First-principles data

optB88-vdW run on TiSnPt2Se8 (space group #156) finished: density of states N(E) averaged over approximately E_F ± 0.4 eV = 0.232 states/eV per atom
HSE06 run on ScAg4 (space group #87), (110) face, 4.6 Å slab (remark: doubtful) finished: density of states N(E) averaged over approximately E_F ± 0.2 eV = 0.410 states/eV per atom
HSE06 run on Ti2InS (space group R-3m) finished: incompressibility = 106 GPa
BEEF-vdW run on Ni3Sn2Sb (space group Cmcm), (110) surface, 5.9 Å film finished: density of states N(E) averaged over approximately E_F ± 0.2 eV = 0.601 states/eV per atom
r²SCAN run on CaPd4Sn2 (space group I4/mcm), (101) surface, 8.7 Å film finished: density of states N(E) averaged over approximately E_F ± 0.2 eV = 0.412 states/eV per atom
PBEsol run on Zr4V4RuNi3 (space group #38) finished: density of states N(E) averaged over approximately E_F ± 0.4 eV = 1.111 states/eV per atom
r2SCAN+D3(BJ)-ATM run on ScRh3C (space group #221) finished: theoretical energy gap between occupied and unoccupied states = 0.000 eV
HSE06 run on Y2Pd4GaSn3 (space group #21), Pt atom occupying a Pd lattice site (site 2 of 3), sublattice concentration 1/12 finished: ΔE_sub = -0.07 eV
HSE06 run on InAl3P3As (space group #8), (010) face, 9.9 Å slab finished: ionization potential = 5.99 eV
HSEsol run on LiTaO3 (space group #63) finished: theoretical E_gap = 5.19 eV; vs experiment: LiTaO3 (R3c): band gap 4.5 eV (UV absorption edge)
r²SCAN run on Ag2Ga2STe3 (space group #5), As atom occupying a Te lattice site (site 1 of 2), sublattice concentration 1/12 finished: unit cell dimension a = 12.88 angstrom, cell parameter along the b axis = 6.302 angstrom, lattice constant c = 6.076 angstrom, doped-site bond distance d_avg, averaged over the 4 nearest neighbours = 2.516 angstrom, relative change in volume per atom = -1.623 %
rVV10 run on rock-salt UAs, Y atom occupying a U lattice site, sublattice concentration 1/16 finished: density of states N(E) averaged over approximately E_F ± 0.4 eV = 2.476 states/eV per atom, electron spin polarization in an energy window around E_F = 76.92 %, total spin moment per cell = 37.86 Bohr magnetons, maximum local spin moment = 2.160 Bohr magnetons
LDA run on Ti3NbAl2C2 (space group P3m1) finished: density of states N(E) averaged over approximately E_F ± 0.4 eV = 0.399 states/eV per atom
r2SCAN+SOC run on δ′-NbN, Zn atom occupying a Nb lattice site, sublattice concentration 1/18 finished: density of states N(E) averaged over approximately E_F ± 0.4 eV = 0.251 states/eV per atom
r²SCAN run on ZrIn2Al (space group #139), (100) face, 8.2 Å slab finished: γ_surf = 1.40 J/m^2
HSE06 run on ZnInAsTe (space group #160), Bi atom occupying a Te lattice site, sublattice concentration 1/7 finished: theoretical widest DOS gap near the Fermi level E_F = 0.622 eV, theoretical energy gap between occupied and unoccupied states = 0.000 eV
r2SCAN+D3(BJ) run on W2MoS4Te2 (space group #8), two-dimensional structure, 1 monolayer finished: harmonic mean of the directional hole effective masses = 3.548 mₑ
HSE06 run on Mg2Ir5AlB2 (space group #127), neutral Ir vacancy (14-fold site), 40-atom supercell, elemental reference states (remark: doubtful: it includes the strain energy of another functional's geometry) finished: formation energy E_f = 2.47 eV
r²SCAN run on RhNi4CuAl6 (space group Amm2), neutral Ni vacancy (site 1 of 4), 24-atom cell, from the pure elements finished: formation energy E_f = 1.30 eV
PBEsol run on V2CrGaO6 (space group #146), neutral vanadium self-interstitial, 40-atom supercell, elemental reference states finished: formation energy E_f = 1.87 eV
SevenNet-l3i5 (machine-learned potential) run on FeCo6Ni2 (space group Immm) finished: lowest zone-center optical phonon frequency (negative if imaginary) = 73.66 cm⁻¹
PET-OMat-S (machine-learned potential) run on Rb4KI5 (space group #71), neutral Rb vacancy (site 2 of 2), 30-atom supercell, elemental reference states finished: formation energy E_f = 2.73 eV
r2SCAN+SOC run on Ta2MoRh9 (space group P4/mmm), neutral Ta vacancy, 48-atom cell, from the pure elements (remark: doubtful: it includes the strain energy of another functional's geometry) finished: formation energy E_f = 4.04 eV
PBEsol run on SrAgAl5Ga (space group #99) finished: theoretical E_gap = 0.00 eV
v2-sregTM run on anticotunnite Li2O, P atom occupying an O lattice site, P doping level: 6.25% finished: theoretical widest DOS gap near the Fermi level E_F = 3.745 eV, theoretical energy gap between occupied and unoccupied states = 0.707 eV; vs experiment: undoped Li2O (Fm-3m): band gap 8.0 eV
LDA run on chalcopyrite CuInSe2 (space group #122), Hg atom occupying a Cu lattice site, sublattice concentration 1/8 finished: theoretical energy gap between occupied and unoccupied states = 0.000 eV
HSE06@PBE run on WSTe (space group P63mc), sheet, 2 layers (remark: doubtful) finished: ionization potential = 3.34 eV
r²SCAN run on Fe2CoPt3 (space group #65), (010) face, 5.7 Å slab finished: density of states N(E) averaged over approximately E_F ± 0.2 eV = 0.744 states/eV per atom, electron spin polarization in an energy window around E_F = -62.29 %, maximum local spin moment = 3.446 Bohr magnetons
LDA run on Sn2PtS4Se2 (space group #8) (remark: doubtful: it includes the strain energy of another functional's geometry) finished: formation energy per atom = -0.50 eV atom⁻¹
LDA run on Au4InSn2 (space group Pbam), (010) surface, 10.4 Å film (remark: doubtful: it includes the strain energy of another functional's geometry) finished: γ_surf = 0.97 J/m^2
r²SCAN run on Ba3Pd2Cu2 (space group #12), (010) face, 6.6 Å slab finished: mean nearest-neighbour distance = 2.796 angstrom, distance between the top and bottom atomic planes of the slab = 4.716 angstrom, minimum atomic pair distance r_min = 2.438 angstrom
PBEsol run on Mg5LaAg4 (space group #123), neutral Ag-on-Mg antisite defect (site 2 of 3), 40-atom supercell, elemental reference states finished: formation energy E_f = 0.08 eV